Simulation summary

Task: estimate the SevenNet-0 (machine-learned potential) result for InAlS2 [C2/m].
Answer: isotropic shear modulus μ (Hill approximation) 7.41 GPa, VRH-averaged elastic modulus E 18.57 GPa, VRH Poisson's ratio 0.252, v<sub>L</sub> (polycrystal) 2.685 km/s, speed of sound (shear waves, polycrystal) 1.545 km/s and θ<sub>D</sub> from the mean sound velocity 169.2 K

Task: estimate the HSE06 result for a neutral C vacancy defect (next to 3 Mo and 3 Zr) in Ti<sub>2</sub>ZrMoC<sub>4</sub> [#160] (cell size N<sub>atoms</sub> = 32) (remark: doubtful: the average over energy may be far from the value at the Fermi level itself, and can even change the other way).
Answer: near-Fermi-level density of states (DOS, window half-width ≈ 0.4 eV) 0.217 states/eV per atom

Q: What does PBEsol give for clinopyroxene cobalt metagermanate?
A: The atomic volume is 11 Å3/atom.
In the lab, CoGeO3 (C2/c) shows a volume of 11.11 Å³/atom (diffraction).

Task: estimate the PBEsol result for In substituting for Sn in Au2Zn3Sn2 [P63/mmc] (1 in 12).
Answer: near-Fermi-level density of states (DOS, window half-width ≈ 0.4 eV) 0.313 states/eV per atom

Q: What does TASK give for the CrRu<sub>3</sub> (100) surface [#44] (film 8.0 angstroms in thickness)?
A: The near-Fermi-level density of states (DOS, window half-width ≈ 0.2 eV) is 1.080 states/eV per atom.

Q: What does HSE06 give for Ca<sub>2</sub>RuH<sub>6</sub> [#225]?
A: The isotropic shear modulus μ (Hill approximation) is 45.43 GPa, the VRH-averaged elastic modulus E is 109.6 GPa, the stiffness matrix element C11 is 133.5 GPa, the stiffness matrix element C12 is 26.55 GPa, the stiffness matrix element C44 is 40.73 GPa and the VRH Poisson's ratio is 0.206.

Task: estimate the LDA result for a neutral Ag antisite on the Ge site in Ca<sub>4</sub>Ag<sub>3</sub>Ge [#166] (cell size N<sub>atoms</sub> = 32).
Answer: near-Fermi-level density of states (DOS, window half-width ≈ 0.4 eV) 0.496 states/eV per atom

Task: estimate the PBEsol result for ordered Zr<sub>0.5</sub>Ti<sub>0.5</sub>O<sub>2</sub> [#113].
Answer: calculated band-gap energy 2.3 eV
Experimentally, Zr0.5Ti0.5O2 (alloy, Pbcn) has a band gap of 3.65 eV (diffuse reflectance at room temperature).

Q: What does HSE06 give for neutral interstitial H in PdPtSb<sub>2</sub> [#164] (cell size N<sub>atoms</sub> = 36)?
A: The near-Fermi-level density of states (DOS, window half-width ≈ 0.4 eV) is 0.374 states/eV per atom.

Q: What does MACE-MPA-0 (machine-learned potential) give for the MgSc<sub>2</sub>Mn (110) surface [#123] (film 4.5 angstroms in thickness)?
A: The γ<sub>surf</sub> is 1.0 J/m2.

Task: estimate the HSE06 result for Rb<sub>2</sub>KCu<sub>3</sub>P<sub>2</sub> [#166].
Answer: compression modulus 26 GPa

Q: What does PBEsol give for the LaPt<sub>2</sub>Ge (001) surface [#62] (film 8.8 angstroms in thickness)?
A: The vacuum work function is 3.4 eV.

Task: estimate the r2SCAN+SOC result for the ZrNiAuAl (10-10) surface [#164] (film 7.4 angstroms in thickness) (remark: doubtful: it includes the strain energy of another functional's geometry).
Answer: γ<sub>surf</sub> 2.2 J/m2

Q: What does r2SCAN give for C substituting for Ge (site 2 of 8) in Ge2Si [P1] (1 in 16)?
A: The a-axis lattice constant is 3.863 Å, the lattice constant b is 6.380 Å, the unit-cell edge length c is 10.24 Å, the ⟨d⟩ from the doped site to its 4 NNs is 2.057 Å and the relative change in volume per atom is -5.183 %.

Q: What does HSEsol give for the strontium monofluorophosphate (001) surface [#14] (film 6.9 angstroms in thickness)?
A: The calculated smallest direct gap is 6.640 eV.

Task: estimate the PBEsol result for Ta2NiPd11Al2 [I4/mmm].
Answer: atomic volume 14 Å3/atom

Q: What does LDA give for a neutral Te antisite on the S site in a sheet of In<sub>3</sub>Ga<sub>3</sub>STe<sub>5</sub> (60-atom cell, chemical potentials of the pure elements) (remark: doubtful: it includes the strain energy of another functional's geometry)?
A: The ΔE<sub>f</sub> is 0.4 eV.

Q: What does r2SCAN give for the BaScSn (100) surface [#129] (film 9.9 angstroms in thickness)?
A: The nearest-neighbor distance averaged over all atoms is 3.170 Å, the slab thickness between the outermost nuclei is 8.114 Å and the minimum atomic pair distance r<sub>min</sub> is 2.910 Å.

Task: estimate the r2SCAN result for neutral interstitial H in ordered In<sub>0.5</sub>Ga<sub>0.5</sub>N [#7] (cell size N<sub>atoms</sub> = 32).
Answer: largest host-atom relaxation distance 0.215 Å

Q: What does HISS give for the (010) surface of Li2TlCl3 [Immm] (10.2 Å film)?
A: The calculated smallest direct gap is 5.461 eV.

Task: estimate the PBEsol result for SrCu<sub>2</sub>SnSb<sub>2</sub> [#164].
Answer: near-Fermi-level density of states (DOS, window half-width ≈ 0.4 eV) 0.201 states/eV per atom

Task: estimate the PET-OMat-S (machine-learned potential) result for La<sub>3</sub>Y<sub>3</sub>P<sub>2</sub>As<sub>4</sub> [#5].
Answer: compression modulus 70 GPa

Task: estimate the HSEsol result for a Ti atom occupying an As lattice site in a sheet of InAsS<sub>3</sub> (on 1 of 4 sublattice sites) (remark: doubtful).
Answer: ionisation energy 6.4 eV

Task: estimate the HSE06 result for the (110) surface of Hf3Zr2C2N3 [I4mm] (4.6 Å film).
Answer: calculated band-gap energy 0.0 eV